Formula	Symmetry	Functional	Result	measured
Ruddlesden-Popper Sr2TiO4	I4/mmm	r2SCANh	theoretical electronic band gap 3.29 eV	band gap 3.46 eV (K2MgF4-type layered perovskite, powder, diffuse reflectance spectroscopy)
Heusler Fe$_2$MnSi	-	vdW-DF-cx	atomic volume 10.6 Å³/atom	volume 10.92 Å³/atom (diffraction)
K$_2$Se$_6$Sn$_2$Zn	P4/ncc, No. 130	LAK	heat of formation -0.84 eV atom⁻¹	-
PrFe4P12	Im-3	MS2	unit-cell parameter a 7.782 Å	a = 7.812 Å (single crystal, 300 K, synchrotron X-ray azimuthal scan)
Cs$_2$NaBiCl$_6$ (caesium sodium bismuth chloride)	Fm$\bar{3}$m, No. 225	PBE0	theoretical minimum direct band gap 5.55 eV	-
Sr2SnSe5	P21212	rVV10	atomic volume 28.1 Å³/atom	volume 26.99 Å³/atom (293 K, diffraction)
A15 triniobium aluminide	Pm$\bar{3}$n, No. 223	r²SCAN	heat of formation -0.22 eV atom⁻¹	formation enthalpy -77 kJ/mol (powder, 298 K, Knudsen effusion vapour pressure)
AlInP$_2$	I$\bar{4}$2d, No. 122	MS2	heat of formation -0.47 eV atom⁻¹	-
rock-salt europium monotelluride	-	r2SCANh	bulk modulus K 36 GPa	bulk modulus 40 GPa (298 K)
HgSO$_4$ (mercury(II) sulfate)	Pmn2$_1$, No. 31	r2SCAN0	unit-cell parameter a 6.599 Å; b lattice parameter 4.763 Å; unit-cell edge length c 4.812 Å	a = 6.572, b = 4.778, c = 4.812 Å (diffraction, on the paper's own axes)
zircon-type YAsO4	I41/amd	PBE	heat of formation -2.38 eV atom⁻¹	-
B$_6$BrK$_3$O$_{10}$	R3m, No. 160	revPBE	atomic volume 14.1 Å³/atom	volume 13.08 Å³/atom (293 K, diffraction)
w-indium mononitride	-	rVV10	C33 204 GPa; C44 45.1 GPa; C66 51.9 GPa	InN (P63mc): C33 265 GPa (film, grazing-incidence inelastic x-ray scattering), C44 55 GPa (film, grazing-incidence inelastic x-ray scattering), C66 58 GPa (film, grazing-incidence inelastic x-ray scattering)
Ca3WO6	P21/c	revPBE	heat of formation -2.65 eV atom⁻¹	formation enthalpy -2933 kJ/mol (298 K)
PbBrF (lead bromide fluoride)	P4/nmm, No. 129	OFR2	atomic volume 21.7 Å³/atom	volume 22.10 Å³/atom (diffraction)
D022 titanium trialuminide	I4/mmm, No. 139	vdW-DF-cx	unit-cell parameter a 3.828 Å; unit-cell edge length c 8.580 Å	a = 3.848, c = 8.596 Å
lawrencite (FeCl2)	R-3m	rev-vdW-DF2	unit-cell parameter a 3.476 Å; unit-cell edge length c 17.606 Å	a = 3.579 Å (CdCl2 type)
MgSe$_4$SnSr	Fdd2, No. 43	rev-vdW-DF2	atomic volume 28.8 Å³/atom	volume 28.47 Å³/atom (293 K, diffraction)
C-type yttrium sesquioxide	-	r2SCANh	orientation-averaged shear modulus G 67.7 GPa; E$_{iso}$ 177 GPa; isotropic Poisson ratio ν 0.306; C11 227 GPa; C12 114 GPa; C13 114 GPa	shear modulus 65.9 GPa (ceramic, dynamic elastic sphere resonance), Young's modulus 181.1 GPa (polycrystal, 293 K), Poisson's ratio 0.3, C11 223.6 GPa (single crystal, 295 K, Brillouin spectroscopy), C12 112.4 GPa (single crystal, 295 K, Brillouin spectroscopy)
monoclinic gallium sesquioxide	-	rVV10	theoretical electronic band gap 1.75 eV	band gap 4.9 eV (bulk)
chalcopyrite zinc tin diphosphide	-	PBEsol	ε$_∞$ 12.5	electronic permittivity 8.08 (chalcopyrite, 300 K)
Be2C	Fm-3m	LAK	theoretical minimum direct band gap 4.73 eV	-
L12 Rh$_3$Zr	Pm$\bar{3}$m, No. 221	r2SCAN+D3	bulk modulus K 239 GPa	-
BaSn$_5$	P6/mmm, No. 191	r2SCAN+D3	speed of sound for longitudinal waves 3.06 km s⁻¹; speed of sound (shear) 1.56 km s⁻¹; θ$_D$ 164 K	Debye temperature 182 K (roughly, from the low-temperature heat capacity, on a single crystal)